Task: estimate the DFT (PBE) result for PbSnCs2I6 (P4/m).
Answer: formation energy -1.1 eV/atom

Q: What does SCAN give for a sheet of WMo2S6 (+2.4% biaxial strain in its plane)?
A: The ionization energy is 6.0 eV.

Task: estimate the SevenNet-l3i5 (machine-learned potential) result for NbAlPb2O6 (P4/mmm).
Answer: elastic constant C44 91.36 GPa, Poisson's ratio (Hill average) 0.268, longitudinal speed of sound in a polycrystal 5.891 km/s, transverse speed of sound in a polycrystal 3.316 km/s and elastic Debye temperature 470.9 K

Task: estimate the DFT (PBE) result for ordered Hf0.5Zr0.5O2 (P21/m) (-1% biaxial strain in the (001) plane) (remark: doubtful).
Answer: hole mass (harmonic mean over directions) 1.874 m_e

Q: What does revPBE give for ordered Ga0.5Al0.5N (P3m1) (P3m1 order with 50% unlike pairs)?
A: The volume is 12 Å³/atom.

Q: What does DFT (PBEsol) give for ZnPbO2 (P4/nmm) (+2% biaxial strain in the (001) plane)?
A: The strain normal to the (001) plane is -2.078 %.

In the lab, TiO2 (P42/mnm) shows a volume of 10.40 Å³/atom (diffraction).
Q: What does PBEsol+U give for rutile (titanium dioxide)?
A: The volume is 11 Å³/atom.

Q: What does HSE06 hybrid DFT give for ordered SnS0.5Se0.5 (Pmn21) (-1.5% biaxial strain in the (010) plane)?
A: The calculated band gap is 0.8 eV.

Q: What does SevenNet-l3i5 (machine-learned potential) give for Zr2Al3C4 (P63/mmc) (+2% biaxial strain in the (11-20) plane)?
A: The energy relative to the unstrained cell is 10.74 meV/atom and the mean in-plane stress, positive in tension is 6.912 GPa.

Q: What does DFT (PBEsol) give for TaTe4 (tantalum tetratelluride) (P4/mcc) (remark: doubtful: differences from other cells or methods may come from unequal k-meshes, smearings or other settings)?
A: The elastic constant C44 is 11.08 GPa.

Q: What does DFT-LDA give for WO3 (tungsten trioxide) (P4/nmm)?
A: The energy relative to the P-421m structure is 4.10 meV/atom.

Q: What does LAK give for Zn5CoO6 (P3m1) (remark: doubtful)?
A: The density of states within about 0.4 eV of the Fermi level is 0.030 states/eV per atom and the spin polarisation near the Fermi level is -70.72 %.

Task: estimate the GW (G₀W₀@PBE) result for GaAl3P2Sb2 (P-4m2) (+1% biaxial strain in the (001) plane).
Answer: calculated smallest direct gap 1.393 eV

Q: What does DFT (PBE) give for In3Sc2Y3N8 (Pm)?
A: The volume is 16 Å³/atom.

Task: estimate the revPBE result for MgHfO3 (magnesium hafnate) (C2/m).
Answer: hole mass (harmonic mean over directions) 2.979 m_e

Q: What does HSEsol give for HfSi2O6 (C222)?
A: The calculated smallest direct gap is 6.863 eV.

Q: What does DFT (PBE) give for α-cesium lead iodide (Pm-3m)?
A: The calculated band gap is 1.3 eV.

Task: estimate the DFT (PBEsol) result for ordered Na0.75Li0.25Br (P-43m).
Answer: formation energy -1.6 eV/atom

Q: What does r2SCAN meta-GGA give for ordered Mg0.25Cd0.25Zn0.5S (P3m1) (P3m1 order with 10% unlike pairs)?
A: The volume is 22 Å³/atom.

As measured, unstrained Fe2PO5 (α, Pnma) has a density of 4.039 g/cm³ (single crystal). As measured, unstrained Fe2PO5 (I41/amd) has a = 5.336, c = 12.457 Å (293 K, diffraction).
Q: What does r2SCAN meta-GGA give for beta-Fe2PO5 (-0.5% uniaxial strain along [110])?
A: The lattice constant a is 5.332 Å, the lattice constant c is 12.51 Å, the density is 4.158 g/cm³, the mean distance to the nearest neighbour is 1.725 Å, the shortest distance from Fe to its first shell of neighbours is 2.051 Å and the longest distance from Fe to its first shell of neighbours is 2.064 Å.

Task: estimate the DFT (PBE) result for WMoO6 (P4/mmm) (at 5 GPa).
Answer: volume 14 Å³/atom

Q: What does DFT-LDA give for ordered AlP0.5As0.5 (P-4m2)?
A: The static dielectric constant is 11.

Task: estimate the DFT (PBEsol) result for ordered Ge0.5Si0.5O2 (F-43m).
Answer: formation energy -2.2 eV/atom

Q: What does HSE06@PBE give for PbZrO2Se (P4/mmm)?
A: The calculated band gap is 1.4 eV.